## cubic MgTiAgTl [F-43m, No. 216]
DFT (PBE) results
lowest ω_opt(Γ) (< 0 if imaginary): 84.33 cm⁻¹

## tetragonal AlAsO4 (aluminum arsenate) [I-4, No. 82]
DFT (PBEsol) results
ΔHf: -2.03 eV per atom
experimental value: AlAsO4 (P3121): formation enthalpy = -2.4721 eV/atom (298.15 K)

## trigonal ScGe2SbTe5 [P3m1, No. 156], [1-100], [0001] shear strain component = +4.5%
rVV10 results
electron effective mass: 0.43 m0

## monoclinic Ga5AlP3As3 [Cm, No. 8]
DFT (LDA) results
hole effective mass mh* harmonically averaged over directions: 0.154 m0

## hexagonal tungsten trioxide [P6/mmm, No. 191]
DFT (LDA) results
GH: 118.4 GPa
E_Hill: 294.9 GPa
elastic stiffness c11: 400.7 GPa
elastic stiffness c12: 95.62 GPa
elastic stiffness c13: 33.85 GPa

## tetragonal bismuth oxybromide [P4/nmm, No. 129], +0.75% [100] uniaxial strain
rev-vdW-DF2 results
electron effective mass: 0.40 m0

## orthorhombic Co3NiSi8 [Cmmm, No. 65]
DFT (PBE) results
d_max from Co to its first coordination shell: 2.328 Å

## A-type yttrium oxide, at 3 gigapascals
PET-MAD-S 1.6 (machine-learned potential) results
average volume per atom: 13.3 A^3/atom
experimental value: Y2O3 (Ia-3) at ambient pressure: volume = 14.87 Å³/atom (diffraction)

## TiNbC2 [P4/mmm]
DFT (PBE) results
average volume per atom: 10.8 A^3/atom

## beta-InSe [P63/mmc], -4.5% biaxial strain in the (0001) plane, other dimensions held
DFT (LDA) results
remark: without LO-TO splitting
highest optical phonon frequency at Γ: 249 cm⁻¹
experimental value: unstrained InSe (P63/mmc): highest zone-centre phonon = 227 cm⁻¹ (micro-Raman at room temperature)

## tetragonal Zr2GeSiO8 [P-4m2, No. 115], +1.5% (100) biaxial strain
DFT (PBEsol) results
electron effective mass: 0.79 m0

## L12 AuCu3
PET-OMAD-S (machine-learned potential) results
GH: 48.43 GPa
E_Hill: 131.3 GPa
elastic stiffness c11: 191.4 GPa
elastic stiffness c12: 130.9 GPa
elastic stiffness c44: 66.40 GPa
Hill-averaged Poisson ratio: 0.355
experimental value: C11 = 190.7 GPa (single crystal), C12 = 138.3 GPa (fcc, single crystal, ordered), C44 = 66.3 GPa (fcc, single crystal, ordered); AuCu3 (fcc, Fm-3m): Young's modulus = 114.74 GPa (polycrystal)

## 21R-silicon carbide, +1% (0001) biaxial strain
RPBE results
calculated band gap: 1.85 eV
experimental value: unstrained SiC (21R, R3m): band gap = 2.86 eV (4.2 K, indirect, exciton gap (exciton binding energy not added))

## hexagonal AgCl (silver chloride) [P63mc, No. 186]
PET-OMat-S (machine-learned potential) results
average volume per atom: 27.6 A^3/atom
experimental value: AgCl (Fm-3m): volume = 21.33 Å³/atom (diffraction)

## orthorhombic Ag2Co2AlGaO6 [Pmm2, No. 25], FM spin arrangement
DFT (PBEsol) results
electronic DOS in a window of about ±0.4 eV centered on the Fermi energy: 0.445 states/eV per atom
spin polarization ratio near the Fermi energy: -90.68 %
largest single-site spin moment (m_max): 2.521 μ_B

## monoclinic RuCo3Ge2Si2 [Cm, No. 8], -2% (001) biaxial strain
DFT (PBEsol) results
lattice parameter a: 11.18 Å
unit-cell parameter b: 3.620 Å
c: 5.007 Å
ρ: 7.976 g/cc
avg. NN distance rNN: 2.317 Å
minimum distance from Ge to its nearest neighbors: 2.308 Å

## Ba2TiSi2O8 [P4bm], +3% biaxial strain in the (001) plane
rigid-ion Morse (force field) results
E(ε) − E(0): 17.95 meV per atom
direction-averaged in-plane stress σip (positive for tension): 6.289 GPa

## trigonal TaCoCr [P3m1, No. 156]
AM05 results
magnetic moment: 0.97 μB per atom

## SnSi4Ge5 [I-4], +1% uniaxial strain along [001], other dimensions held
GLLB-SC results
hole effective mass mh* harmonically averaged over directions: 0.138 m0

## trigonal AlCoNi [P3m1, No. 156]
DFT (PBE) results
calculated band gap: 0.00 eV

## Ga2AlPAs2 [Cm], +1% biaxial strain in the (001) plane
DFT (PBEsol) results
electron effective mass: 0.08 m0

## tetragonal LuFe2Pb2 [I4/mmm, No. 139]
DFT (PBEsol) results
ρ: 11.43 g/cc
avg. NN distance rNN: 2.730 Å
lattice parameter a: 3.446 Å
c: 17.15 Å
average distance from the Lu site to its 8 nearest neighbors: 3.224 Å

## monoclinic NaSi (sodium silicide) [C2/c, No. 15], +2.4% (001) biaxial strain
DFT (PBEsol) results
E(ε) − E(0): 1.126 meV per atom
direction-averaged in-plane stress σip (positive for tension): 0.518 GPa

## monoclinic Au3Ag2Sn [C2/m, No. 12]
DFT (LDA) results
average volume per atom: 17.6 A^3/atom